tetragonal BaCu₂O₂ (No. 141) was studied in DFT-r2SCAN, where its linear thermal expansion coefficient α_a at 300 K equals 21.0 10⁻⁶/K, its b-axis CTE at 300 K equals 21.0 10⁻⁶/K and its linear thermal expansion coefficient along the c axis at 300 K equals -11.3 10⁻⁶/K. Within DFT-r2SCAN, D022 VAl₃ is found to have a linear thermal expansion coefficient α_a at 300 K of 8.6 10⁻⁶/K, a b-axis CTE at 300 K of 8.6 10⁻⁶/K and a linear thermal expansion coefficient along the c axis at 300 K of 10.7 10⁻⁶/K. Within DFT-r2SCAN, α-CuInSe₂ is found to have a linear thermal expansion coefficient α_a at 300 K of 8.4 10⁻⁶/K, a b-axis CTE at 300 K of 8.4 10⁻⁶/K and a linear thermal expansion coefficient along the c axis at 300 K of 9.7 10⁻⁶/K. Measurements on it find a linear thermal expansion coefficient of 9.15 10⁻⁶/K (in the basal plane, 300 K, powder X-ray diffraction) and a linear thermal expansion coefficient of 7.89 10⁻⁶/K (along c, 273 K). Within DFT-r2SCAN, trigonal ordered Mg₀.₁₂₅Zn₀.₈₇₅O (No. 156) is found to have a linear thermal expansion coefficient α_a at 300 K of 4.5 10⁻⁶/K, a b-axis CTE at 300 K of 4.5 10⁻⁶/K and a linear thermal expansion coefficient along the c axis at 300 K of 3.0 10⁻⁶/K.